Simulation summary

As1 N3 O1 Zn3 [Cm, monoclinic]
functional: r2SCAN
V/N: 11.6 Å^3/atom

Co2 Ga3 Mn1 [P4/mmm, tetragonal]
functional: r2SCAN
V/N: 12.4 Å^3/atom

Ni3 Te5 Ti1 [Pm, monoclinic]
functional: r2SCAN+rVV10
V/N: 22.4 Å^3/atom

Mg1 Se3 V2 [P-6m2, hexagonal]
functional: r2SCAN+rVV10
V/N: 18.9 Å^3/atom

Mg3 N4 Ta2 [P-3m1, trigonal]
functional: r2SCAN
V/N: 11.5 Å^3/atom

Ag1 As1 Mg1 [Pnma, orthorhombic]
functional: r2SCAN+rVV10
V/N: 19.3 Å^3/atom
lab value: Ag1 As1 Mg1 (F-43m): volume 20.25 Å³/atom (diffraction)

Ag4 Ba1 Hf1 [Pmma, orthorhombic]
functional: r2SCAN
V/N: 24.7 Å^3/atom

Ni2 Pd11 Sb2 [C2/m, monoclinic]
functional: r2SCAN
V/N: 15.1 Å^3/atom

Ag1 Nb1 O4 Pd1 [Ama2, orthorhombic]
functional: r2SCAN
V/N: 12.7 Å^3/atom

As1 K1 O5 Tc1 [C2/c, monoclinic]
functional: r2SCAN
V/N: 13.3 Å^3/atom

FeOBr (iron(III) oxide bromide) [Pca21, orthorhombic]
functional: r2SCAN+U+rVV10
V/N: 21.8 Å^3/atom

Ca2Ni7 [R-3m]
functional: r2SCAN
V/N: 13.9 Å^3/atom